{"formula": "Ni4FeNd", "sg": "P-6m2, #187", "case": "at 12 GPa", "xc": "PBEsol", "remark": "doubtful", "mean density of states in a window of roughly ±0.2 eV centred on EF [states/eV per atom]": 3.053, "degree of spin polarisation around EF [%]": 57.09}
{"formula": "SnHfO4", "sg": "Cmmm, #65", "case": "[010], [001] shear strain component = +1.5%", "xc": "PBEsol", "lowest Γ-point phonon frequency excluding acoustic modes (imaginary reported as negative) [cm-1]": 119.0}
{"formula": "SnSi5Ge6", "sg": "C2, #5", "case": "+3% axial strain in the [010] direction", "xc": "PBE", "calculated band gap [eV]": 0.29}
{"formula": "AlMgSi", "sg": "P4/nmm, #129", "xc": "r²SCAN", "average volume per atom [Å³ per atom]": 17.8}
{"formula": "mercuric phosphide", "sg": "Pn-3m, #224", "xc": "r²SCAN", "mean density of states in a window of roughly ±0.2 eV centred on EF [states/eV per atom]": 0.357}
{"formula": "Li2HfMoO6", "sg": "R3", "xc": "HSE06", "calculated band gap [eV]": 4.53}
{"formula": "cubic lead hafnium oxide", "sg": "Pm-3m, #221", "xc": "TPSS", "remark": "doubtful", "direction-averaged hole mass mh (harmonic mean) [m_e]": 0.474}
{"formula": "vanadium disilicide", "sg": "I4/mmm, #139", "xc": "optB88-vdW", "mean density of states in a window of roughly ±0.2 eV centred on EF [states/eV per atom]": 0.422}
{"formula": "HgPb2B2O6", "sg": "R-3m, #166", "xc": "r²SCAN", "theoretical density [g/cc]": 8.259, "mean nearest-neighbor separation [angstrom]": 1.712, "a-axis length [angstrom]": 5.319, "lattice parameter c [angstrom]": 18.04, "average of the 12 shortest interatomic distances from the Pb site [angstrom]": 2.822}
{"formula": "ZB indium monophosphide", "xc": "rev-vdW-DF2", "calculated minimum direct band gap [eV]": 0.402, "observed": "band gap = 1.35 eV (sphalerite, at Γ)"}
{"formula": "ordered Ga0.5Al0.5N", "sg": "P3m1, #156", "case": "+1% axial strain in the [1-100] direction", "xc": "PBE", "a-axis length [angstrom]": 3.194, "lattice parameter c [angstrom]": 10.26, "theoretical density [g/cc]": 4.600, "mean nearest-neighbor separation [angstrom]": 1.927, "shortest Al–neighbor distance in the first coordination shell [angstrom]": 1.909, "first-shell Al bond distance (max.) [angstrom]": 1.932}
{"formula": "GaZn4InOs2", "sg": "R-3m, #166", "xc": "PBE", "calculated band gap [eV]": 0.00}
{"formula": "InSc6YN8", "sg": "C2/m, #12", "case": "at 12 GPa", "xc": "PBE", "CBM effective mass [m_e]": 0.26}
{"formula": "elemental bismuth-IV", "case": "(001)-plane biaxial strain: +1.6%", "xc": "PBEsol", "first-shell Bi bond distance (max.) [angstrom]": 3.776, "perpendicular strain ε⊥ along the (001) normal [%]": -1.090}
{"formula": "BST 50/50", "sg": "Pm, #6", "case": "+2.4% equibiaxial strain in (001), other strain components zero", "xc": "r²SCAN", "CBM effective mass [m_e]": 1.00}
{"formula": "VTi2HfSi4", "sg": "Pmm2, #25", "xc": "PW91", "remark": "doubtful: it includes the strain energy of another functional's geometry", "E_f [eV atom⁻¹]": -0.41}
{"formula": "rhombohedral germanium(II) telluride", "xc": "PBEsol", "average volume per atom [Å³ per atom]": 26.0, "observed": "GeTe (Fm-3m): volume = 27.16 Å³/atom (diffraction)"}
{"formula": "Ni8CoFe2Mn", "sg": "C2/m, #12", "xc": "RPBE", "mean density of states in a window of roughly ±0.4 eV centred on EF [states/eV per atom]": 0.821, "degree of spin polarisation around EF [%]": -43.35, "maximum site-projected spin moment [μB]": 3.151}
{"formula": "AlYN2", "sg": "P4/mmm, #123", "case": "lattice fixed to that of YScN2", "xc": "PBE", "lowest Γ-point phonon frequency excluding acoustic modes (imaginary reported as negative) [cm-1]": -326.4}
{"formula": "1T-vanadium(IV) telluride", "case": "+3% axial strain in the [0001] direction", "xc": "PBE+D3(BJ)", "average lateral strain [%]": -0.644}
{"formula": "WFe", "sg": "Cmmm", "case": "-3.6% biaxial strain in the (001) plane", "xc": "PBEsol", "a-axis length [angstrom]": 3.016, "lattice parameter b [angstrom]": 4.037, "lattice parameter c [angstrom]": 4.204, "theoretical density [g/cc]": 15.55, "mean nearest-neighbor separation [angstrom]": 2.520, "shortest W–neighbor distance in the first coordination shell [angstrom]": 2.520}
{"formula": "MoWS2Se2", "sg": "P-6m2, #187", "xc": "PET-MAD-S 1.6+D3(BJ) (machine-learned potential)", "lowest Γ-point phonon frequency excluding acoustic modes (imaginary reported as negative) [cm-1]": 30.13}
{"formula": "AuPtFe6", "sg": "P4/mmm, #123", "xc": "r²SCAN", "net spin moment [μB/atom]": 2.20}
{"formula": "Li2TaNbO6", "sg": "R3", "case": "+2.25% biaxial strain in the (0001) plane, other dimensions held", "xc": "HSE06@PBE", "calculated band gap [eV]": 5.37}